Computed values

At the DFT (r2SCAN) level, InAl2BP4 in Amm2 shows a volume of 19.5 Å³/atom.
According to DFT (PBEsol), Sr2Bi2S7 in Imma (remark: doubtful) has a density of states within about 0.4 eV of the Fermi level of 0.241 states/eV per atom.
According to DFT (r2SCAN), B-Ta2O5 (-0.5% biaxial strain parallel to (001)) has a calculated band gap of 3.70 eV. Experiment gives unstrained Ta2O5 (phase not stated) a band gap of 4.0 eV.
At the HISS level, W2SiC in Imm2 (remark: without LO-TO splitting) shows a highest zone-center phonon of 548 cm-1.
At the DFT (r2SCAN) level, Ga2AlP3 in I-4m2 (+0.75% biaxial strain parallel to (001)) (remark: without LO-TO splitting) shows a highest zone-center phonon of 448 cm-1.
At the SevenNet-l3i5+D3(BJ) (machine-learned potential) level, Hf2SnS4Se2 in P3m1 shows a formation energy of -1.22 eV/atom.
According to DSH, SrSnP2O8 in C2/m has a calculated band gap of 8.13 eV. When SrSnP2O8 (phase not stated) is measured, the optical gap is 3.76 eV (UV absorption edge, UV-Vis absorption).
According to DFT (r2SCAN), In4Ga3Sb7 in R3m has a lowest optical phonon at the zone centre (negative if imaginary) of 22.19 cm⁻¹, a mean lattice thermal conductivity at 300 K of 10.63 W/(m K), a lattice thermal conductivity across the c axis at 300 K of 11.60 W/(m K), a lattice thermal conductivity along the c axis at 300 K of 8.669 W/(m K) and a mean lattice thermal conductivity at 300 K with a single isotope of each element of 10.72 W/(m K).
At the r2SCAN+SOC level, Y4HfZrZn6 in C2/m shows a formation energy of -0.29 eV/atom.
According to r2SCAN+D4, K2CdThS4 in P2/m has a volume of 26.3 Å³/atom.
At the AM05 level, Fr2K4I4BrCl in Cm shows a calculated band gap of 3.66 eV.
According to TASK, Ga3AlN4 in I-42m (-4.5% uniaxial strain along [001]) has a calculated band gap of 3.43 eV. Experimentally, Ga3AlN4 (alloy, P63mc) has a band gap of 3.95 eV (film, 106 nm, 300 K, spectroscopic ellipsometry).
At the hybrid DFT (HSE06) level, LaRhGa3 in I4mm (remark: without LO-TO splitting) shows a highest zone-center phonon of 233 cm-1.
According to hybrid DFT (HSE06), LaPbSbO6 in P312 (pressurized to 15 GPa) has a calculated smallest direct gap of 4.232 eV.
At the PBEsol+D3 level, BaLa2Se4 in Fd-3m (remark: doubtful: it includes the strain energy of another functional's geometry) shows a formation energy of -1.96 eV/atom.
According to PBEsol+DMFT, Sr2MnO2Cl2 in I4/mmm has a largest lasting moment of a d shell in the paramagnet of 4.790 μB and a largest instantaneous moment of a d shell of 4.811 μB.
At the hybrid DFT (HSE06) level, Gd3Na2InS6 in C2/m shows a lowest optical phonon at the zone centre (negative if imaginary) of 65.59 cm⁻¹.
At the DFT (PBEsol) level, Cs2AgBr in P4/mmm shows an electron effective mass of 0.32 m_e.
According to SevenNet-0 (machine-learned potential), WFe3Si2 in P4/mmm (uniaxially strained by +0.75% along [100]) (remark: without LO-TO splitting) has a highest zone-center phonon of 366 cm-1.
According to Tersoff (force field), GeSi5 in Imm2 (-2.25% uniaxial deformation along [010], cell otherwise fixed) has an energy relative to the unstrained cell of 5.762 meV/atom and a uniaxial stress, positive in tension of -4.040 GPa.
At the SevenNet-0+D3(BJ) (machine-learned potential) level, GaCl3 in P-1 (at 3 GPa) shows a lowest optical phonon at the zone centre (negative if imaginary) of 56.40 cm⁻¹.
At the DFT (PBEsol) level, C49 HfGe2 (-0.75% biaxial strain parallel to (001)) (remark: without LO-TO splitting) shows a highest zone-center phonon of 242 cm-1.
According to hybrid DFT (HSE06), CuIn2 in P4/nmm (same cell size and shape as AuIn2) has a density of states within about 0.2 eV of the Fermi level of 0.303 states/eV per atom.
According to TM, AuIn in P63/mmc has a formation energy of -0.15 eV/atom. In experiments on AuIn (phase not stated), the formation enthalpy is -10.8 kcal/mol (298.15 K).